ordered W0.5Mo0.5Se2 (P-6m2) by DFT-HSE06 -> computed largest gap near EF 1.420 eV, computed HOMO-LUMO gap 1.420 eV [lab value: W0.5Mo0.5Se2 (monolayer, P63/mmc): optical gap = 1.65 eV (monolayer, 12 K, photoluminescence)]
PbGeAs2 (Cm), freestanding sheet, 1 monolayer by DFT (LDA) (remark: doubtful) -> ionization potential 5.08 eV